Simulation summary

## cubic RhSbTa6 (Pm-3), 1 + 1 superlattice
PBEsol+DMFT results
largest lasting magnetic moment of any d shell in the paramagnetic regime: 0.087 μB
largest instantaneous d-shell moment m_inst: 1.314 μB
m*/m_band: 1.018

## trigonal AsPRu3 (P3m1), 3 + 3 superlattice
PET-OMAD-S (machine-learned potential) results
formation enthalpy: -0.3 eV/atom

## monoclinic AgCu2Pt (P2/m), 3 + 3 superlattice
r2SCAN results
formation enthalpy: 0.0 eV/atom

## tetragonal Mn3RhTi2Zr2 (P4mm), 2 + 2 superlattice
LDA results
remark: doubtful: the result may owe much to the strain of another method's geometry
maximum spin magnetic moment on a single atom: 2.366 μB

## Fe2CuCo2NiCd2 (P-4m2)
PBEsol results
net magnetization: 1.1 μB/atom

## reidite (ZrSiO4) (I41/a)
HSE06 results
calculated band gap: 6.0 eV
experimental value: ZrSiO4 (I41/amd): band gap 7.1 eV (estimate from synchrotron-excited luminescence spectra)

## SrNiPtGe (P2/m), 1 + 1 superlattice
PET-OMat-S (machine-learned potential) results
Hill shear modulus: 28.11 GPa
E_Hill: 74.67 GPa
VRH Poisson's ratio: 0.328
longitudinal sound velocity v_l (polycrystalline): 3.684 km/s
speed of sound (shear waves, polycrystal): 1.862 km/s
Debye temperature Θ_D from the average sound velocity: 224.6 K

## monoclinic AgAuF2O4Sr4 (C2/m)
HSE06 results
formation enthalpy: -2.4 eV/atom

## orthorhombic Hf2Ir3Ni3 (Pmmm)
r2SCAN results
cell volume per atom: 14 A^3/atom

## orthorhombic Ga2HfSn4Zr (Cmmm), 1 + 1 superlattice
PBEsol results
formation enthalpy: -0.2 eV/atom

## orthorhombic CoMoTiW (Imm2)
PBEsol results
length of lattice vector a: 3.130 Å
b: 4.252 Å
length of lattice vector c: 8.575 Å
density: 11.25 g/cm3
average nearest-neighbor distance: 2.636 Å
mean separation ⟨d⟩ between tungsten and its 14 closest neighbors: 2.822 Å

## chalcopyrite As2MgSi
r2SCAN results
cell volume per atom: 23 A^3/atom

## rhombohedral BaCoLa2 (R3m)
HISS results
electronic DOS in a window of about ±0.4 eV centered on the Fermi energy: 0.835 states/eV per atom

## MnCo3Ga2 (Cmmm)
PET-OMat-S (machine-learned potential) results
cell volume per atom: 12 A^3/atom

## Cs2LaScCd2S6 (Amm2), 2 + 2 superlattice
HSE12s results
strong-absorption onset (α = 10 μm⁻¹): 3.985 eV
optical reflectivity at a wavelength of 589 nm: 14.55 %
real part of the complex refractive index at 589 nm: 2.233
extinction coefficient at 589 nm: 0.000
real part of the complex refractive index at 193 nm: 2.090
extinction coefficient at 193 nm: 1.298

## monoclinic GeSSe (Pc), 1 + 1 superlattice
rev-vdW-DF2 results
cell volume per atom: 26 A^3/atom

## monoclinic NbW5 (C2/m)
r2SCAN results
length of lattice vector a: 10.09 Å
b: 3.185 Å
length of lattice vector c: 6.374 Å
density: 17.30 g/cm3
average nearest-neighbor distance: 2.743 Å
conventional unit-cell parameter β: 108.4 °

## VAu2 (Immm)
RPA@PBEsol results
remark: doubtful: it includes the strain energy of another functional's geometry
formation enthalpy: -0.1 eV/atom

## MnCoFe2 (P4/mmm), 4 + 4 superlattice
r2SCAN results
remark: doubtful: it includes the strain energy of another functional's geometry
formation enthalpy: 0.0 eV/atom

## cubic CsKN4V2 (F-43m)
HSE06 results
remark: doubtful
hole eff. mass (directional harmonic avg.): 0.289 m₀

## tetragonal Co2FeGa2Ir2Zn (P4/mmm), 2 + 2 superlattice
LDA results
formation enthalpy: -0.2 eV/atom

## TaRuSi (P-6m2)
PET-OMat-S (machine-learned potential) results
cell volume per atom: 15 A^3/atom

## tetragonal F8K2LaLu (P4/mmm), 1 + 1 superlattice
HSE03 results
strong-absorption onset (α = 10 μm⁻¹): 9.381 eV
optical reflectivity at a wavelength of 589 nm: 4.110 %
real part of the complex refractive index at 589 nm: 1.509
extinction coefficient at 589 nm: 0.000
real part of the complex refractive index at 193 nm: 1.604
extinction coefficient at 193 nm: 0.000

## monoclinic CoGe2PdPt6Si2 (Pm), 1 + 1 superlattice
optB88-vdW results
electronic DOS in a window of about ±0.4 eV centered on the Fermi energy: 0.330 states/eV per atom